Calculated properties

Nb2SbSe2 (space group P21/m) / r2SCAN+rVV10 / V/N 21.5 Å^3/atom
CO2 (space group R-3m) / r2SCAN+rVV10 / V/N 13.6 Å^3/atom; vs expt.: CO2 (Pa-3): volume 14.82 Å³/atom (150 K, diffraction)
LiZr2Ta2C3O2 (space group P2/m) / DFT (r2SCAN) / V/N 11.7 Å^3/atom
Ba2LuNbO6 (space group Fm-3m) / DFT (r2SCAN) / V/N 14.7 Å^3/atom